Simulation summary

Sc3GeSe2 (Immm) was studied in MACE-MPA-0 (machine-learned potential), where its ΔEf equals -1.41 eV per atom. CsYTeSe (R3m) was studied in DFT-r2SCAN, where its static dielectric constant equals 11.7. Nb2AuC (R-3m) was studied in DFT-PBEsol, where its mean atomic volume equals 14.7 Å³ per atom. Within OFR2, LiAg3 (Pm-3m) (remark: doubtful) is found to have a density of electronic states g(E) within roughly 0.2 eV on either side of the Fermi level of 0.332 states/eV per atom and a mean Fermi speed of 9.495 10⁵ m/s. Sr3NF3 (P21/m) was studied in MS1, where its electron effective mass equals 0.49 m_e. ZrHfAlC (P-3m1) was studied in DFT-PBEsol, where its wavenumber of the lowest-lying optical phonon at the Brillouin zone centre (negative if imaginary) equals 61.36 cm⁻¹, its basal-plane resistivity due to electron-phonon scattering at room temperature equals 12.55 uOhm cm, its ρc (phonon-limited, 300 K) equals 51.53 uOhm cm and its electronic mean free path ℓ at room temperature equals 11.25 nm. Within PET-OMat-S (machine-learned potential), LaPdZnGa2 (I-4m2) is found to have a bulk modulus B0 of 81 GPa. Within DD-RSH-CAM, Mg3ZnS4 (P-43m) is found to have a calculated smallest valence-to-conduction band gap at the same k-point of 5.009 eV. Within DFT-HSE06, BaIrNiGa (R3m) is found to have a density of electronic states g(E) within roughly 0.2 eV on either side of the Fermi level of 0.440 states/eV per atom and a mean Fermi speed of 2.620 10⁵ m/s. Within DFT (LDA), ScBiO3 (Cc) (remark: doubtful: it includes the strain energy of another functional's geometry) is found to have a ΔEf of -2.68 eV per atom. 2H-SiC (P63mc) (uniaxially strained by -1.2% along [1-100]) was studied in DFT-r2SCAN, where its calculated energy band gap equals 2.54 eV. In experiments on unstrained SiC (2H, P63mc), the band gap is 3.2 eV. Within vdW-DF3-opt2, SnSe (Fmm2) (pressurized to 3 GPa) is found to have a mean atomic volume of 26.4 Å³ per atom. Measurements on SnSe (Fm-3m) at ambient pressure find a volume of 27.27 Å³/atom (diffraction).